First-principles data

Crystal	Symmetry	System	Functional	Cell volume per atom [Å3/atom]	experimental value
intermetallic CrCu2In	Fm-3m, no. 225	-	PET-OMat-S (machine-learned potential)	14.9	-
S2 Se1 Sn1 Te1 Zr1	Pm, no. 6	superlattice with 1/1 periodicity	r²SCAN+D3(BJ)	26.2	-
ZrSnPt2S2Se6	Pm	2 + 2 superlattice	rev-vdW-DF2	22.9	-
RaN2 (radium nitride)	C2/c, no. 15	-	PET-MAD-S 1.6 (machine-learned potential)	20.5	-
CsRbMg2Sb2	P4mm	-	r2SCAN	35.6	-
rock-salt yttrium nitride	-	-	HSE06	14.5	volume 14.50 Å³/atom (diffraction)
Ag2 Al3 Cu1 Mo1 W1	Pm, no. 6	superlattice with 2/2 periodicity	PET-MAD-S 1.6 (machine-learned potential)	15.1	-
NbNiPd	Pmmm	1 + 1 superlattice	SevenNet-l3i5 (machine-learned potential)	14.6	-